{"formula": "Zr4CN3", "sg": "P4/mmm", "xc": "isotropic Eliashberg theory in PBEsol", "superconducting temperature by isotropic Eliashberg theory [K]": 6.0}
{"formula": "Sr2(CN2)Cl2", "sg": "C2/m", "xc": "r2SCAN meta-GGA", "computed band gap [eV]": 4.76}
{"formula": "Th2SnPo", "sg": "R-3m", "case": "pair: Po Sn", "xc": "PET-MAD scaled to r2SCAN, in a cluster expansion on structures that the potential relaxed and DFT didn't", "disordering temperature by a learned potential's cluster expansion, scaled to DFT [K]": 500, "temperature of full disorder by a learned potential's cluster expansion, scaled to DFT [K]": 510, "share of antisites at 1000 K by a learned potential's cluster expansion, scaled to DFT [%]": 50, "ordering energy by a learned potential's cluster expansion, scaled to DFT [meV per atom]": 24}
{"formula": "LiPtSb", "sg": "Pnma", "xc": "r2SCAN meta-GGA", "share of sunlight that a flat surface absorbs [%]": 37, "plasmonic quality −ε1/ε2 at 633 nm": 0.50, "reflectance at 633 nm [%]": 61, "transmittance of daylight through a film 10 nm thick [%]": 36, "contrast of the reflectance between polarisations at 633 nm [points]": 4, "mean ε2 of the transitions between bands from 800 to 2500 nm": 37.6}
{"formula": "Li2MgH4", "sg": "Cmmm", "xc": "r2SCAN meta-GGA", "volume [Å³ per atom]": 10.1}
{"formula": "SmCrS3", "sg": "Pnma", "xc": "r2SCAN meta-GGA", "formation energy [eV per atom]": -1.73}
{"formula": "MgHgO2", "sg": "R-3m", "xc": "G0W0 with spin-orbit coupling", "computed band gap [eV]": 3.39}
{"formula": "Li9Cr2F15", "sg": "Cm", "xc": "derived from harmonic phonons (r2SCAN+U, with PBEsol+U's Born charges)", "harmonic heat capacity per volume at 298 K by r2SCAN+U [MJ/(m³·K)]": 3.51}
{"formula": "Lu2O2Te", "sg": "I4/mmm", "xc": "r2SCAN meta-GGA", "magnetic moment [μB per atom]": 0.00}
{"formula": "α-potassium ditelluride", "xc": "r2SCAN+rVV10", "computed Kane energy of the transition across the least direct gap [eV]": 0.05}
{"formula": "Ba2VN3", "sg": "Cc", "xc": "r2SCAN+rVV10", "formation energy [eV per atom]": -1.20}
{"formula": "Mo4O11I2", "sg": "C2", "xc": "r2SCAN+rVV10", "volume [Å³ per atom]": 17.3}
{"formula": "cubic cesium germanium chloride", "sg": "Pm-3m", "xc": "r2SCAN+rVV10 with independent particles and HSE06's gap", "electronic permittivity by independent particles": 5.57, "spread of the onset of absorption between polarisations [eV]": 0.00, "absorption coefficient at 589 nm [per μm]": 7.99}
{"formula": "thallium bismuth telluride (TlBiTe2)", "sg": "R-3m", "xc": "r2SCAN+rVV10", "density [g/cm³]": 8.00, "energy above competing phases [meV/atom]": -36, "cohesive energy [eV/atom]": 2.82, "expt.": "density = 8.15 g/cm³ (X-ray density)"}
{"formula": "Mg5HgTl3Al", "sg": "P4mm", "xc": "DFT (PBE)", "volume [Å³ per atom]": 23.4}
{"formula": "LiAgI2", "sg": "I-42d", "xc": "DD-RSH-CAM with spin-orbit coupling", "computed excess of the least direct gap over the band gap by DD-RSH-CAM [eV]": 0.00}
{"formula": "indium monosulfide (InS)", "sg": "Pnnm", "xc": "r2SCAN meta-GGA", "mean mass of the heavier carrier [mₑ]": 0.62}
{"formula": "CsAc2CuS4", "sg": "Cmcm", "xc": "r2SCAN meta-GGA", "volume [Å³ per atom]": 29.5}
{"formula": "matlockite (PbClF)", "sg": "P4/nmm", "xc": "DD-RSH-CAM with spin-orbit coupling", "computed band gap [eV]": 5.14, "expt.": "band gap = 5.2 eV (single crystal, reflection spectroscopy)"}
{"formula": "InTiO3", "sg": "P-31m", "xc": "r2SCAN meta-GGA", "volume [Å³ per atom]": 15.6}
{"formula": "ScRh3B2", "sg": "P6/mmm", "xc": "r2SCAN meta-GGA", "computed band gap [eV]": 0.00}
{"formula": "beta-LuAlB4", "xc": "PBEsol, quasi-harmonic to first order", "mean linear thermal expansion at 300 K by PBEsol [10⁻⁶/K]": 7.3, "mean linear thermal expansion from 300 to 1000 K by PBEsol [10⁻⁶/K]": 9.4, "mean Grüneisen parameter at 300 K by PBEsol": 1.42, "thermal pressure coefficient at 300 K by PBEsol [MPa/K]": 3.92}
{"formula": "LaAl", "sg": "Cmcm", "xc": "anisotropic Eliashberg theory in PBEsol", "superconducting temperature by anisotropic Eliashberg theory [K]": 0.0}
{"formula": "Na2Ni3S4", "sg": "P1", "xc": "HSE06 hybrid DFT", "computed band gap [eV]": 1.54}
{"formula": "lithium aluminate (LiAlO2)", "sg": "I-42d", "xc": "HSE06 hybrid DFT", "volume [Å³ per atom]": 10.1, "expt.": "LiAlO2 (P41212): volume = 10.43 Å³/atom (345 K, diffraction)"}
{"formula": "germanium dioxide (GeO2)", "sg": "R3", "case": "gap: G0W0", "xc": "the Bethe-Salpeter equation (on r2SCAN's bands)", "binding energy of the lowest singlet exciton by the Bethe-Salpeter equation [eV]": 1.279, "height of the first bright exciton above the lowest singlet [meV]": 0.000, "total oscillator strength of the first bright exciton [per nm³]": 0.38, "best-polarised oscillator strength of the first bright exciton [per nm³]": 0.6, "height of the lowest singlet exciton above the lowest triplet [meV]": 380.1}
{"formula": "CsI2Cl", "sg": "Pnma", "xc": "r2SCAN+rVV10", "formation energy [eV per atom]": -1.18}
{"formula": "Li2BeC", "sg": "P3m1", "xc": "HSE06 hybrid DFT", "computed band gap [eV]": 0.17}
{"formula": "ordered Rb0.5Na0.5NbO3", "sg": "R3", "xc": "r2SCAN+rVV10", "magnetic moment [μB per atom]": 0.00}
{"formula": "NaPaKr2Cl6", "sg": "Fm-3m", "xc": "r2SCAN meta-GGA", "formation energy [eV per atom]": -1.71}
{"formula": "TiPd8", "sg": "I4/mmm", "xc": "r2SCAN meta-GGA", "share of sunlight that a flat surface absorbs [%]": 31, "plasmonic quality −ε1/ε2 at 633 nm": 0.29, "reflectance at 633 nm [%]": 65, "transmittance of daylight through a film 10 nm thick [%]": 14, "contrast of the reflectance between polarisations at 633 nm [points]": 1, "ratio of the second-greatest to the greatest of the three principal plasma energies": 1}
{"formula": "LuCd2", "sg": "P6/mmm", "xc": "r2SCAN+rVV10", "density [g/cm³]": 9.78, "energy above competing phases [meV/atom]": -16, "cohesive energy [eV/atom]": 2.72, "states at Fermi level [per eV per atom]": 0.56}